Hg3Sr [P63/mmc]
functional: DFT-r2SCAN
energy of formation: -0.47 eV per atom

Ni2BaTeO6 [P312]
functional: r2SCAN+U
density: 5.42 g/cm³

BeMg3B5 [P-62m]
functional: DFT-PBE
density: 2.46 g/cm³
energy above competing phases: 149 meV/atom
cohesive energy: 4.35 eV/atom
states at Fermi level: 0.27 per eV per atom

chromium arsenate (CrAsO4) [Cmcm]
functional: DFT-r2SCAN
density: 4.77 g/cm³
cohesive energy: 4.72 eV/atom

AlBaSiH [P3m1]
functional: G₀W₀@r2SCAN
theoretical excess of the least direct gap over the band gap by G0W0, before the exciton: 0.39 eV

MnLi2Cl4 [R3m]
functional: r2SCAN+U+rVV10
volume: 20.2 Å³ per atom

silver perrhenate (AgReO4) [Imma], spin-unpolarized
functional: DFT-r2SCAN
volume: 15.4 Å³ per atom
expt.: AgReO4 (I41/a): volume = 14.18 Å³/atom (297 K, diffraction)

Li2Y2CdTe5 [P3m1]
functional: DD-r2SCANH with spin-orbit coupling
theoretical band gap: 1.65 eV